LC-ωPBE gives zinc-blende InSb (on the r2SCAN+rVV10 structure) a theoretical Eg of 4.41 eV. Experiment gives it a band gap of 0.16 eV.
G0W0 from r²SCAN, plus r²SCAN's shift by spin-orbit coupling predicts that orpiment (As2S3) [P21/c] (on the r2SCAN+rVV10 structure) has a theoretical Eg of 2.98 eV. When it is measured, the band gap is 2.7 eV (monoclinic alpha (orpiment), optical absorption).
r²SCAN+rVV10 gives trigonal Bi2Cs3I6Cl3 [No. 164] a theoretical Eg of 2.26 eV. When Bi2Cs3I6Cl3 (P-3m1) is measured, the optical gap is 2.07 eV.
r²SCAN+D3 predicts that K2NiF4-type ZrBa2S4 has a theoretical Eg of 0.91 eV.
DFT-PBE gives LaB6 [Pm-3m] a theoretical Eg of 0.00 eV.
r²SCAN+D3 gives Ba3Tb2P4S16 [Pbcn] (remark: 4f levels left out) a theoretical Eg of 2.70 eV.
optB88-vdW predicts that trigonal Na2SO3 [No. 147] has a theoretical Eg of 4.92 eV.
MS2 predicts that Sn2P2S6 [Pc] has a theoretical Eg of 2.17 eV.
DFT-HSE06 gives romarchite (SnO) a theoretical Eg of 0.75 eV. Experiment gives it a band gap of 0.7 eV (indirect, optical absorption).
vdW-DF3-opt2 gives α-IrNa2O3 a theoretical Eg of 0.00 eV. In the lab, it shows a band gap of 0.34 eV (monoclinic layered honeycomb, single crystal, 130 K, angle-integrated photoemission with in-situ potassium deposition).
r²SCAN0 gives monoclinic Ti3O7H2 [No. 12] (on the r2SCAN+rVV10 structure) a theoretical Eg of 5.84 eV. In experiments on Ti3O7H2 (layered trititanate, C2/m), the band gap is 3.65 eV (nanostructure, UV-vis diffuse reflectance).
LAK gives thenardite-type Cd2SiO4 a theoretical Eg of 2.21 eV.
DFT-r2SCAN predicts that zinc-blende BeS [F-43m] has a theoretical Eg of 3.62 eV. As measured, it has a band gap of 5.5 eV.
PBE0 gives rhombohedral BiI3 [No. 148] (on the r2SCAN+rVV10 structure) a theoretical Eg of 3.72 eV. In experiments on it, the optical gap is 1.67 eV (rhombohedral R-3, single crystal).
DFT-HSE06 predicts that orthorhombic Cr2SiO4 [No. 70] has a theoretical Eg of 3.94 eV.
MS2 gives CsYTe3O8 [R-3] a theoretical Eg of 3.62 eV.
DFT (LDA) predicts that chalcopyrite GaCuS2 has a theoretical Eg of 0.90 eV. In the lab, it shows a band gap of 2.38 eV (chalcopyrite, 298 K).
vdW-DF3-opt2 gives monoclinic cesium indium telluride CsInTe2 [No. 15] a theoretical Eg of 1.33 eV. In the lab, CsInTe2 (I4/mcm) shows a band gap of 2.16 eV.
r²SCANh predicts that dreyerite (VBiO4) has a theoretical Eg of 3.60 eV.
LC-ωPBE predicts that mullite-type Fe4Bi2O9 (on the r2SCAN+U structure) has a theoretical Eg of 8.86 eV. Measurements on Fe4Bi2O9 (Pbam) find an optical gap of 2.13 eV (mullite-type, powder, direct transition, calcined above 873 K, diffuse reflectance).
revTPSS gives monoclinic HfB2O5 [No. 14] a theoretical Eg of 4.51 eV.
G0W0 from PBE gives RbTbSe2 [R-3m] (on the r2SCAN+rVV10 structure) (remark: 4f levels left out) a theoretical Eg of 3.28 eV.
r²SCANh gives NaCl-type BaO (on the r2SCAN structure) a theoretical Eg of 3.12 eV. Measurements on BaO (Fm-3m) find a band gap of 3.95 eV.
HSE06+D3 predicts that CaC2-type SrC2 has a theoretical Eg of 2.84 eV.
HSEsol predicts that orthorhombic SiP [Cmc21] has a theoretical Eg of 1.91 eV. Experimentally, SiP (Cmc21) has a band gap of 1.71 eV.
G0W0 from HSE06 gives Zn2GeO4 [R-3] (on the r2SCAN structure) a theoretical Eg of 5.43 eV. In experiments on it, the band gap is 4.6 eV (willemite).
PBE0 gives beta-UO3 a theoretical Eg of 4.14 eV. Measurements on UO3 (P21) find a band gap of 2.17 eV (experimental value quoted from Idriss).
r²SCAN+rVV10 predicts that monoclinic rubidium lead chloride RbPb2Cl5 [No. 14] has a theoretical Eg of 4.02 eV. When it is measured, the band gap is 4.83 eV (monoclinic).
BEEF-vdW gives Na3VB6O13 [P212121] (remark: it relaxed far from the starting structure) a theoretical Eg of 3.46 eV.
DFT-HSE06 gives monoclinic thallium telluride Tl2Te3 [No. 9] a theoretical Eg of 0.94 eV. As measured, Tl2Te3 (C2/c) has a band gap of 0.7 eV (single crystal, conductivity and Hall effect).
evGW0 predicts that SnP2S6 [R3] (on the r2SCAN+rVV10 structure) has a theoretical Eg of 2.58 eV. When it is measured, the band gap is 2.3 eV (layered rhombohedral R3, single crystal, UV-Vis-NIR transmission).
DFT-PBE predicts that Rh2S3 [Pbcn] has a theoretical Eg of 0.20 eV. Experiment gives it a band gap of 0.8 eV (orthorhombic, thermal gap).